face-centered cubic Ag, (111) plane strained biaxially by +3% by EAM (force field) → volume per atom 17.7 Å³ per atom; vs measured: unstrained Ag (Fm-3m): volume = 17.05 Å³/atom (293 K, diffraction)
PdAuAgIn2 (P3m1) by DFT (PBEsol) → volume per atom 19.7 Å³ per atom
fct FePt by DFT (r2SCAN) → volume per atom 13.9 Å³ per atom; vs measured: volume = 13.80 Å³/atom (diffraction)
Au1 In1 Pd4 (C2/m, monoclinic), under 6 GPa pressure by DFT (r2SCAN) → volume per atom 15.5 Å³ per atom